## SiTeS4 in P2/m
HSE06+D3(BJ) results
mean electron mass: 0.24 electron masses

## BiSbS2O2 in Cmcm
WC results
remark: doubtful: the gap is so narrow that the bands may be crossed or inverted
computed band gap: 0.0 eV

## CuGa2AsS2 in I-4m2, -1% axial strain in the [100] direction
HSE06 results
remark: doubtful: two programs disagree under PBEsol
longest distance from S to its first shell of neighbours: 2.339 Å

## Ag2Pt5Cu in I4/mmm
PET-OMAD-S (machine-learned potential) results
energy of formation: 0.0 eV per atom

## Al5SbAs4 in Immm
SevenNet-0 (machine-learned potential) results
volume: 20 Å³ per atom

## YPtAuAg in I-4m2
HSE06 results
elastic Debye temperature: 216.0 K

## BeZnS2 in P-4m2
PET-OMat-S (machine-learned potential) results
energy of formation: -0.9 eV per atom

## silica in Ibam, -1.2% axial strain in the [100] direction
r2SCAN results
volume: 13 Å³ per atom
measured: unstrained SiO2 (P3221): volume 12.55 Å³/atom (diffraction)

## Zn2Ni3As in R-3m
PBEsol+DMFT results
largest lasting moment of a d shell in the paramagnet: 0.060 μB
largest instantaneous moment of a d shell: 0.940 μB
mass enhancement of the quasiparticles: 1.263

## Ca2RuNi2 in Immm
PBEsol results
density of states within about 0.2 eV of the Fermi level: 0.943 states/eV per atom
shear modulus (Hill average): 41.18 GPa
Young's modulus (Hill average): 106.3 GPa
Drude plasma energy (mean over directions): 3.396 eV
resistivity times mean free path, ρλ (mean over directions): 16.81 10⁻¹⁶ Ω m²
Poisson's ratio (Hill average): 0.291

## ScHfMo4 in F-43m
optB88-vdW results
volume: 18 Å³ per atom

## In4PAsSb2 in P-4m2
SevenNet-l3i5 (machine-learned potential) results
energy of formation: -0.2 eV per atom

## Mo3Rh in Pm-3n
LAK results
density of states within about 0.2 eV of the Fermi level: 1.203 states/eV per atom

## Mg3Y2Mn in P4/mmm
PBEsol results
bulk modulus: 46 GPa

## TiTaAu in P4/nmm
HISS+SOC results
volume: 17 Å³ per atom

## BaPt2BAs in I4mm
r²SCAN-L results
energy of formation: -0.5 eV per atom

## CdIn2PbO6 in R-3
PET-MAD-S 1.6 (machine-learned potential) results
lowest optical phonon at the zone centre (negative if imaginary): 84.43 cm⁻¹
mean lattice thermal conductivity at 300 K: 5.938 W/(m K)
lattice thermal conductivity across the c axis at 300 K: 6.223 W/(m K)
lattice thermal conductivity along the c axis at 300 K: 5.370 W/(m K)
mean lattice thermal conductivity at 300 K with a single isotope of each element: 5.960 W/(m K)

## YRuGeSi2 in Fmm2
rev-vdW-DF2 results
density of states within about 0.4 eV of the Fermi level: 0.359 states/eV per atom

## RbLiBr2 in Immm, -0.75% axial strain in the [100] direction
vdW-DF2 results
volume: 33 Å³ per atom
measured: unstrained RbLiBr2 (Cmcm): volume 31.56 Å³/atom (diffraction)

## CrW2 in C2/m
HSE06 results
elastic Debye temperature: 437.5 K

## NbCr2C2 in R-3m, -0.75% uniaxial strain along [1-100]
r2SCAN results
mean transverse strain: 0.179 %

## NbRu4Al3 in Pmmm
PBEsol results
energy of formation: -0.6 eV per atom

## ZnHgSe2 in P3m1
Stillinger-Weber (force field) results
remark: without LO-TO splitting
top optical phonon: 321 cm⁻¹

## B2Al2PAs3 in Cm
LDA results
computed smallest direct gap: 0.608 eV

## AuAgIn3Sn in Pmm2, 3 GPa
HSE06 results
lowest optical phonon at the zone centre (negative if imaginary): 50.91 cm⁻¹

## silicon phosphide in R3m, +2% axial strain in the [1-100] direction
HSE06+D3(BJ) results
computed smallest direct gap: 2.472 eV
measured: unstrained SiP (Cmc21): band gap 1.71 eV

## CaAgI5Br in P1
PET-OMAD-S (machine-learned potential) results
volume: 37 Å³ per atom

## Bi2Si2O7 in C2/m, 3 GPa
r2SCAN results
volume: 13 Å³ per atom

## MgY3O in Pm-3m, at the lattice parameters of MgSc3O
LDA results
remark: without LO-TO splitting
top optical phonon: 606 cm⁻¹

## Ru2Cu in P63/mmc
r²SCAN-L results
density of states within about 0.2 eV of the Fermi level: 1.196 states/eV per atom

## Cs2RbInF6 in R-3
PBEsol results
energy of formation: -2.7 eV per atom

## TiAuZn2 in P4/mmm
HSE06 results
density of states within about 0.2 eV of the Fermi level: 0.629 states/eV per atom
mean Fermi velocity: 5.042 10⁵ m/s
shear modulus (Hill average): 42.71 GPa
Young's modulus (Hill average): 114.5 GPa
elastic constant C11: 153.5 GPa
elastic constant C12: 122.8 GPa